Simulation summary

Crystal  Symmetry  Case  Method  Remark  Result  experiment
PdSnF6  R-3m, #166  -  r2SCAN  -  hole effective mass (harmonic mean over directions) 1.755 m_0  -
Cu3Au-type MnPd3  -  -  PET-OMat-S (machine-learned potential)  -  wavenumber of the lowest-lying optical phonon at the Brillouin zone centre (negative if imaginary) 133.3 1/cm  -
In2Al3Sb5  R3m, #160  -  GW (G0W0 from r²SCAN)  -  calculated direct band gap 1.415 eV  -
InBiS4  P2/c  -  PBEsol  without LO-TO splitting  highest-frequency Γ mode without LO–TO splitting 454 1/cm  -
KPO3  R3m  -  PBEsol  -  bulk modulus B0 13 GPa  -
CaV2O6  C2/m, #12  +1% uniaxial strain along [001], other dimensions held  HSE06+BSE  -  binding energy Eb of the lowest-energy direct exciton 1.810 eV; excitation energy of the lowest-lying bright excitonic state 2.697 eV; BSE refractive index at 589 nm 2.130  -
TaPt2S3TeSe2  Cm, #8  -  rVV10  -  calculated electronic band gap 0.00 eV  -
TaTiSi2  Amm2  -  optB88-vdW  -  formation energy -0.50 eV per atom  -
In2S2Se  I4_1md, #109  -  sX-LDA  -  calculated direct band gap 2.234 eV  -
Nb2PtNi  I4/mmm, #139  -  HSE06  -  density of electronic states g(E) within roughly 0.2 eV on either side of the Fermi level 0.558 states/eV per atom; average vF 5.867 10⁵ m/s  -
ZnTe  P6422  -2.4% uniaxial strain along [1-100], other dimensions held  HSE06  -  calculated direct band gap 1.553 eV  unstrained ZnTe (F-43m): band gap 2.39 eV (2 K)
Ca3Cd2Cu2As4  P-3m1  on the lattice of Ca3Mg2Cu2As4  r2SCAN  without LO-TO splitting  highest-frequency Γ mode without LO–TO splitting 247 1/cm  -